DFT results

We ran LDA on Fe2Co2Pd (I4mm) (+0.75% biaxial strain in the (100) plane) and found that its DOS near E$_{F}$ (about ±0.2 eV) is 0.840 states/eV per atom, its spin polarization near the Fermi level is -32.27 %, its maximum local spin moment is 2.635 μ_B, its strain energy is 1.245 meV/atom and its mean in-plane normal stress in the tension-positive convention is 2.441 GPa.
When ordered TlCl$_{0.5}$Br$_{0.5}$ (P4/mmm) is calculated with PBEsol, the density ρ is 6.514 g/cm3 and the average nearest-neighbour interatomic distance is 3.220 Å.
We ran PBEsol on hcp rhodium (remark: without LO-TO splitting) and found that its highest-frequency Γ mode without LO–TO splitting is 253 1/cm.
When wurtzite AlSb (P63mc) is calculated with PBE, the density ρ is 4.102 g/cm3, the average nearest-neighbour interatomic distance is 2.691 Å, the a is 4.387 Å, the unit-cell edge length c is 7.224 Å and the average nearest-neighbor distance at the 4-coordinate Sb site is 2.694 Å. In the lab, AlSb (F-43m) shows a density of 4.26 g/cm³ (300 K).
We ran PET-OMat-S (machine-learned potential) on ScFeGe (P$\bar{6}$2m) ((10$\bar{1}$0) plane strained biaxially by +0.5%) and found that its strain energy is 0.420 meV/atom and its mean in-plane normal stress in the tension-positive convention is 0.865 GPa.
When PbGeS$_{4}$ (Cmmm) is calculated with SevenNet-0 (machine-learned potential) (remark: doubtful: it relaxed to a cell whose proportions differ from the given one's by over 8%), the mean atomic volume is 24.5 Å³ per atom.
We ran PBE on Mg$_{5}$CuO$_{6}$ (C2/m) and found that its mean atomic volume is 9.6 Å³ per atom.
We ran PBEsol on BeZnSeTe (P3m1) ((0001) plane strained biaxially by -3%) and found that its mean atomic volume is 21.3 Å³ per atom.
We ran r2SCAN on ordered Sn$_{0.2}$Ge$_{0.8}$Te (Cm) (+2.4% biaxial (001) strain at constant perpendicular cell length) and found that its average nearest-neighbour interatomic distance is 2.866 Å, its smallest first-neighbour distance of tellurium is 2.828 Å and its maximum first-shell bond length around tellurium is 3.478 Å.
We ran SevenNet-l3i5 (machine-learned potential) on Mo$_{4}$MnFeB$_{4}$ (P4/m) and found that its heat of formation is -0.45 eV atom⁻¹.
We ran PET-OMat-S (machine-learned potential) on ZrTa$_{3}$C$_{4}$ (C2/m) (remark: without LO-TO splitting) and found that its highest-frequency Γ mode without LO–TO splitting is 643 1/cm.
We ran PBE on Ni$_{2}$CuSn (Ama2) and found that its mean atomic volume is 13.6 Å³ per atom. When Ni2CuSn (Fm-3m) is measured, the volume is 13.05 Å³/atom (diffraction).